First-principles data

DFT-LDA gives face-centered cubic Cu a theoretical band gap of 0.0 eV. In the lab, it shows a band gap of 0 eV (a metal, no gap).
r²SCAN+D4 predicts that a 2D form of tetragonal BiOCl (3-layer stack) has an electron affinity of 4.8 eV.
GGA-PBEsol gives the (11$\bar{2}$0) surface plane of CdGePAs (No. 160) (6.2 Å thick) a mean distance to the nearest neighbour of 2.363 Å, a distance between the film's outermost nuclei of 4.777 Å and a shortest distance between two atoms of 2.223 Å.
PBE+D3(BJ) predicts that Janus PtSSe (No. 156) has a mean Fermi velocity of 4.107 10⁵ m/s.
GGA-PBE gives a (001) film of TiO2 (about 9 Å thick, with Se for the outermost O) a work function of 5.4 eV.
GGA-PBE gives the (010) surface plane of FeCoNi (No. 44) (7.0 Å thick) a net magnetic moment of 1.7 μB/atom.
DFT-LDA gives Zr-site vanadium in ZrMoS$_4$ (No. 187) (1 out of 4) (remark: doubtful: it includes the strain energy of another functional's geometry) a substitution energy of 1.1 eV.
GGA-PBEsol predicts that CrFeCoZn (No. 216) has a lowest optical phonon at the zone centre (negative if imaginary) of 185.2 cm⁻¹.
optB88-vdW gives the (100) surface plane of TaWN$_2$ (No. 44) (4.3 Å thick) a density of states within about 0.2 eV of the Fermi level of 0.898 states/eV per atom.
DFT-LDA gives the (100) surface plane of rutile SnO$_2$ (No. 136) (11.9 Å thick) an electron affinity of 6.9 eV. In the lab, SnO2 (P42/mnm) shows an electron affinity of 4.8 eV.
GGA-PBE gives Hf$_2$CoNi$_2$PtSi$_4$ (No. 8) a net magnetic moment of 0.1 μB/atom.
GGA-PBEsol predicts that the (111) surface plane of diamond (C) (6.2 Å film with H-terminated surfaces) has an ionization energy of 3.8 eV.
r2SCAN meta-GGA gives a 2D form of MnPtS$_4$ (No. 10) (2-layer stack) an electron affinity of 5.5 eV.
PBEsol+D3 gives AlAs (Cmc21) a volume of 23 Å³/atom. Experimentally, AlAs (F-43m) has a volume of 22.67 Å³/atom (diffraction).
GGA-PBEsol gives a $\mathrm{Bi_{Sn}}$ center in SrSnO$_3$ (No. 74) (1 out of 6) a substitution energy of 2.7 eV.
GGA-PBE predicts that MoSeTe (No. 186) (remark: doubtful: it includes the strain energy of another functional's geometry) has a formation energy of -0.5 eV/atom.
PET-MAD-S 1.6 (machine-learned potential) predicts that Ta$_3$NbGe$_2$Se$_2$ (No. 5) has a formation energy of -0.4 eV/atom.
SCAN gives S substituting for Se in CuSe2 (Pa-3) (12.5% S) a density of states within about 0.4 eV of the Fermi level of 0.558 states/eV per atom.
HSE06 hybrid DFT gives Ge substituting for In in a sheet of InS (5.56% Ge) a theoretical widest gap near the Fermi level of 1.890 eV, a net spin moment of the cell of 1 μB and a largest spin moment on one atom of 0.135 μB.
r2SCAN meta-GGA predicts that LiSi2N3 (Cmc21) has a theoretical smallest direct gap of 6.308 eV.
LDA (VWN) predicts that 1T-TiSe$_2$ (No. 164) has a density of states within about 0.4 eV of the Fermi level of 0.337 states/eV per atom.
GGA-PBEsol predicts that the (11$\bar{2}$0) surface plane of ordered Mg$_{0.5}$Cd$_{0.5}$S (No. 156) (8.2 Å thick) has an electron affinity of 3.9 eV.
PBE+D3(BJ) predicts that a $\mathrm{P_{S}}$ center (site 1 of 3) in Ta$_2$PdS$_6$ (No. 12) (1 out of 18) has a lattice constant a of 11.46 Å, a lattice constant b of 3.237 Å, a lattice constant c of 9.913 Å, a mean distance from the doped site to its 3 nearest neighbours of 2.523 Å and a change in volume per atom of -0.542 %.
MS2 gives a $\mathrm{Cl_{O}}$ center (site 4 of 4) in Na$_2$HPO$_4$ (No. 4) (1 out of 16) (remark: doubtful: it includes the strain energy of another functional's geometry) a substitution energy of 4.2 eV.
GGA-PBEsol predicts that the (010) surface plane of Fe$_3$CoPdNi (No. 8) (7.2 Å thick) has a density of states within about 0.2 eV of the Fermi level of 0.996 states/eV per atom, a spin polarisation near the Fermi level of -68.47 % and a largest spin moment on one atom of 2.923 μB.
r2SCAN meta-GGA predicts that Zr2Fe (I4/mcm) has a formation energy of 0.0 eV/atom.
GGA-PBEsol gives the (10$\bar{1}$0) surface plane of TaN (No. 194) (7.5 Å thick) a density of states within about 0.2 eV of the Fermi level of 0.471 states/eV per atom.
DFT-LDA gives a $\mathrm{V_{K}}^{0}$ center in B1 KI (32 atoms per supercell) (remark: doubtful) a net spin moment of the cell of 0.000 μB and a largest spin moment on one atom of 0.000 μB.
DFT-LDA gives orthorhombic PtSi (Pnma) a density of states within about 0.4 eV of the Fermi level of 0.242 states/eV per atom.
r2SCAN meta-GGA predicts that TiTaAl$_4$ (No. 38) has a lattice constant a of 3.980 Å, a lattice constant b of 3.911 Å and a lattice constant c of 12.16 Å.
PBE+D3 gives a $\mathrm{Si_{N}}$ center in BN (No. 216) (1 out of 27) (remark: doubtful: the moment doesn't fit the electron count, so bands are partly filled on this k-mesh) a theoretical widest gap near the Fermi level of 2.218 eV and a theoretical gap between filled and empty levels of 0.000 eV. When undoped BN (cubic, F-43m) is measured, the band gap is 6.36 eV (indirect).
r2SCAN meta-GGA gives a neutral Ti vacancy in Ni2TiAl (Fm-3m) (32-atom cell, from the pure elements) (remark: doubtful: it includes the strain energy of another functional's geometry) a formation energy of 2.8 eV.